Computed values

crystal	space group	system	theory	result	measured
ordered CdS0.5Se0.5	No. 115	-	r2SCAN	lattice constant a 4.251 Å; lattice constant c 6.006 Å; density 5.138 g/cm³; mean distance to the nearest neighbour 2.582 Å; shortest distance from Cd to another atom 2.562 Å	-
CaAuZn2Si	No. 107	-	r2SCAN	lattice constant a 4.125 Å; lattice constant c 10.96 Å; density 7.048 g/cm³; mean distance to the nearest neighbour 2.602 Å; shortest distance from Ca to its first shell of neighbours 3.160 Å; longest distance from Ca to its first shell of neighbours 3.536 Å	-
ordered Mg0.4Zn0.6O	No. 160	-	HSE06	lattice constant a 3.233 Å; lattice constant c 39.42 Å; density 4.535 g/cm³; mean distance to the nearest neighbour 1.972 Å	-
SrAl2S4 (strontium thioaluminate)	No. 97	-	r2SCAN	lattice constant a 7.497 Å; lattice constant c 5.887 Å; density 2.708 g/cm³; mean distance to the nearest neighbour 2.388 Å	-
cubic antiperovskite potassium auride oxide	-	-	r2SCAN	lattice constant a 5.229 Å; density 3.837 g/cm³; mean distance to the nearest neighbour 2.831 Å	a = 5.24 Å (X-ray diffraction)
MgZn2S2Te	Imm2	-0.8% uniaxial strain along [100]	r2SCAN	lattice constant a 4.000 Å; lattice constant b 4.082 Å; lattice constant c 17.22 Å; density 4.097 g/cm³; mean distance to the nearest neighbour 2.426 Å; shortest distance from S to its first shell of neighbours 2.376 Å	-
SrPt2Au3	P6/mmm	-	r2SCAN	lattice constant a 5.602 Å; lattice constant c 4.469 Å; density 14.61 g/cm³; mean distance to the nearest neighbour 2.838 Å	-
eta-trimanganese dinitride	No. 139	under biaxial strain of +3% in the (001) plane	r2SCAN	lattice constant a 3.051 Å; density 5.753 g/cm³; mean distance to the nearest neighbour 1.979 Å; shortest distance from Mn to its first shell of neighbours 1.922 Å; longest distance from Mn to its first shell of neighbours 2.158 Å	unstrained Mn3N2 (tetragonal, I4/mmm): a = 2.974, c = 12.126 Å
TiIr	No. 65	-	r2SCAN	lattice constant a 5.936 Å; lattice constant b 6.844 Å; lattice constant c 2.923 Å; density 13.43 g/cm³; mean distance to the nearest neighbour 2.656 Å; shortest distance from Ir to its first shell of neighbours 2.656 Å	-
MgTiN2	R-3m	-	HSE06	lattice constant a 2.999 Å; lattice constant c 14.91 Å; density 4.297 g/cm³; mean distance to the nearest neighbour 2.101 Å; mean distance from Ti to its 6 nearest neighbours 2.069 Å	-
MoTe2 (molybdenum(IV) telluride)	No. 187	-	r²SCAN+rVV10	lattice constant a 3.537 Å; lattice constant c 7.830 Å; density 6.873 g/cm³; mean distance to the nearest neighbour 2.720 Å; mean distance from Mo to its 6 nearest neighbours 2.720 Å	MoTe2 (hexagonal, P63/mmc): density 7.7 g/cm³ (298 K)
Sc2N	No. 186	-	r2SCAN	lattice constant a 3.225 Å; lattice constant c 10.70 Å; density 3.581 g/cm³; mean distance to the nearest neighbour 2.218 Å; shortest distance from N to its first shell of neighbours 2.204 Å; longest distance from N to its first shell of neighbours 2.248 Å	-